Simulation summary

LC-ωPBE run on Ag₃PtF₇ [Cm, No. 8], neutral platinum-on-silver antisite defect (Pt(Ag)) (8-fold site), 33 atoms/cell (remark: doubtful) finished: computed widest gap in the density of states around EF = 5.955 eV
HSE run on Ag2CdSiS2Se2 [Fmm2], P substituting for S, 1 in 8 finished: computed widest gap in the density of states around EF = 1.323 eV, computed energy of the lowest unoccupied state relative to the highest occupied state = 0.000 eV
r²SCANh run on wurtzite MgTe, iridium-on-magnesium substitution (Ir(Mg)), doped with 2.78% iridium finished: computed widest gap in the density of states around EF = 1.715 eV, computed energy of the lowest unoccupied state relative to the highest occupied state = 1.715 eV, net μ_spin per cell = 3 μ_B, largest local spin magnetic moment μ_spin = 1.753 μ_B [experiment: undoped MgTe (β, wurtzite, P63mc): band gap = 3.49 eV (direct)]
HSE run on YNbO4 [P2/c], neutral Nb interstitial, 24-atom cell finished: computed widest gap in the density of states around EF = 2.677 eV, computed energy of the lowest unoccupied state relative to the highest occupied state = 1.081 eV, net μ_spin per cell = 1 μ_B, largest local spin magnetic moment μ_spin = 0.213 μ_B [experiment: YNbO4 (C2/c): optical gap = 4.4 eV (at an unstated temperature, from Tauc plots of transmittance, on a single crystal)]
revTPSS run on ZrMo2O8 [P-3m1] finished: computed widest gap in the density of states around EF = 3.333 eV, computed energy of the lowest unoccupied state relative to the highest occupied state = 3.333 eV
optB88-vdW run on thortveitite-type Sc₂Ge₂O₇ finished: computed widest gap in the density of states around EF = 4.423 eV, computed energy of the lowest unoccupied state relative to the highest occupied state = 4.423 eV
DD-r²SCANH run on KLa₂TaO₆ [R3, No. 146], molybdenum-on-tantalum substitution (Mo(Ta)), 1-in-4 replacement (remark: doubtful) finished: computed widest gap in the density of states around EF = 2.767 eV
HISS run on In₄Sn₃O₁₂ [P1, No. 1], mercury-on-indium substitution (Hg(In)) (site 3 of 4), 1-in-8 replacement (remark: doubtful: the cell isn't fully relaxed) finished: computed widest gap in the density of states around EF = 2.130 eV, computed energy of the lowest unoccupied state relative to the highest occupied state = 2.130 eV, net μ_spin per cell = 1 μ_B, largest local spin magnetic moment μ_spin = 0.309 μ_B [experiment: In4Sn3O12 (alloy, R-3): optical gap = 3.8 eV (film, UV absorption edge)]
GGA-PBEsol run on K₂Cu₂GeS₄ [P2/c, No. 13], silicon-on-germanium substitution (Si(Ge)), 1-in-4 replacement finished: computed widest gap in the density of states around EF = 1.368 eV, computed energy of the lowest unoccupied state relative to the highest occupied state = 1.368 eV [experiment: undoped K2Cu2GeS4 (monoclinic): band gap = 2.3 eV (single crystal)]
HSE run on ordered Ga₀.₇₅Al₀.₂₅N [R3m, No. 160] finished: computed widest gap in the density of states around EF = 3.493 eV, computed energy of the lowest unoccupied state relative to the highest occupied state = 3.493 eV [experiment: Ga0.75Al0.25N (alloy, amorphous): optical gap = 4.1 eV (film, from transmission cutoff near 300 nm, UV-visible transmission)]
HSE run on BeZnTe₂ [Cm, No. 8], indium-on-zinc substitution (In(Zn)) (site 2 of 2), 1-in-8 replacement (remark: doubtful: a hybrid seldom loses a moment, so this one has probably kept a false state from its start) finished: computed widest gap in the density of states around EF = 1.891 eV, computed energy of the lowest unoccupied state relative to the highest occupied state = 0.000 eV, net μ_spin per cell = 0.000 μ_B, largest local spin magnetic moment μ_spin = 0.000 μ_B
HISS run on Ag3AsO4 [R3c] finished: computed widest gap in the density of states around EF = 2.307 eV, computed energy of the lowest unoccupied state relative to the highest occupied state = 2.307 eV [experiment: Ag3AsO4 (P-43n): band gap = 1.55 eV (powder, diffuse reflectance)]
HSE run on beta-TaNO, scandium-on-tantalum substitution (Sc(Ta)), 1-in-8 replacement finished: computed widest gap in the density of states around EF = 2.552 eV, computed energy of the lowest unoccupied state relative to the highest occupied state = 0.000 eV [experiment: undoped TaNO (P21/c): band gap = 2.5 eV (approximate value)]
HSE06+D3(BJ) run on WMo3S3Se5 [Cm], neutral Mo vacancy (next to 4 S and 2 Se), 24-atom cell finished: computed widest gap in the density of states around EF = 0.452 eV, computed energy of the lowest unoccupied state relative to the highest occupied state = 0.452 eV
HSE run on GeSi₂ [P2/m, No. 10], aluminum-on-silicon substitution (Al(Si)) (next to 2 Ge and 2 Si), 1-in-16 replacement finished: computed widest gap in the density of states around EF = 0.692 eV, computed energy of the lowest unoccupied state relative to the highest occupied state = 0.000 eV
HISS run on Zr₂TiS₆, sheet finished: computed widest gap in the density of states around EF = 2.074 eV, computed energy of the lowest unoccupied state relative to the highest occupied state = 2.074 eV
r²SCAN+rVV10 run on Ag4HgGe2S7 [Cc] finished: computed widest gap in the density of states around EF = 0.934 eV, computed energy of the lowest unoccupied state relative to the highest occupied state = 0.934 eV
HSE run on Ga₅AlAs₂Sb₄ [Cm, No. 8], neutral hydrogen interstitial (Hᵢ), 36 atoms/cell finished: computed widest gap in the density of states around EF = 0.427 eV, computed energy of the lowest unoccupied state relative to the highest occupied state = 0.000 eV
vdW-DF-C09 run on SnGe4SiN8 [F-43m] finished: computed widest gap in the density of states around EF = 1.940 eV, computed energy of the lowest unoccupied state relative to the highest occupied state = 1.940 eV
PBEsol+D3(BJ) run on ordered Mg₀.₅Cd₀.₅S [P4̄m2, No. 115], neutral cadmium-on-sulfur antisite defect (Cd(S)), 32 atoms/cell finished: computed widest gap in the density of states around EF = 1.987 eV, computed energy of the lowest unoccupied state relative to the highest occupied state = 0.080 eV
LDA run on K₄MnBr₆ [R3̄c, No. 167] finished: computed widest gap in the density of states around EF = 2.434 eV, computed energy of the lowest unoccupied state relative to the highest occupied state = 2.434 eV
rev-vdW-DF2 run on rock-salt CaO [Fm-3m] finished: computed widest gap in the density of states around EF = 3.606 eV, computed energy of the lowest unoccupied state relative to the highest occupied state = 3.606 eV [experiment: band gap = 7.0 eV]
GAM run on SrCeN₂ [R3̄m, No. 166] finished: computed widest gap in the density of states around EF = 0.739 eV, computed energy of the lowest unoccupied state relative to the highest occupied state = 0.739 eV
HISS run on stannite-type Cu₂ZnGeTe₄ (remark: doubtful) finished: computed widest gap in the density of states around EF = 0.824 eV, computed energy of the lowest unoccupied state relative to the highest occupied state = 0.824 eV
r²SCAN-L run on NaBS2 [R-3c] finished: computed widest gap in the density of states around EF = 2.690 eV, computed energy of the lowest unoccupied state relative to the highest occupied state = 2.690 eV
vdW-DF3-opt1 run on rocksalt BaO finished: computed widest gap in the density of states around EF = 1.897 eV, computed energy of the lowest unoccupied state relative to the highest occupied state = 1.897 eV [experiment: band gap = 3.9 eV]
TASK run on ordered In₀.₆Al₀.₄P [C2, No. 5], gallium-on-indium substitution (Ga(In)) (site 1 of 2), doped with 16.7% gallium finished: computed widest gap in the density of states around EF = 2.594 eV, computed energy of the lowest unoccupied state relative to the highest occupied state = 2.594 eV [experiment: In0.6Al0.4P (alloy, P63mc): band gap = 2.23 eV (nanostructure, 300 K, photoluminescence)]
HSE run on MgSnPAs [I212121] finished: computed widest gap in the density of states around EF = 1.754 eV, computed energy of the lowest unoccupied state relative to the highest occupied state = 1.754 eV
mBEEF run on BaSr₃Sb₂O [I4mm, No. 107], chlorine-on-oxygen substitution (Cl(O)), 1-in-5 replacement finished: computed widest gap in the density of states around EF = 1.330 eV, computed energy of the lowest unoccupied state relative to the highest occupied state = 0.000 eV
r²SCANh run on Sr2SnSe4 [Ama2], Bi substituting for Se (4-fold site), 1 in 16 finished: computed widest gap in the density of states around EF = 1.260 eV, computed energy of the lowest unoccupied state relative to the highest occupied state = 1.260 eV, net μ_spin per cell = 1 μ_B, largest local spin magnetic moment μ_spin = 0.335 μ_B
TM run on TiO₂-II [Pbcn, No. 60], hafnium-on-titanium substitution (Hf(Ti)), 1-in-16 replacement finished: computed widest gap in the density of states around EF = 2.836 eV, computed energy of the lowest unoccupied state relative to the highest occupied state = 2.836 eV [experiment: TiO2 (Pbcn): optical gap = 3.18 eV (nanostructure, roughly, taken as an indirect gap, at an unstated temperature, by EELS and diffuse reflectance, on a nanocrystalline powder)]
HSE run on In2PAs [I212121] finished: computed widest gap in the density of states around EF = 0.843 eV, computed energy of the lowest unoccupied state relative to the highest occupied state = 0.843 eV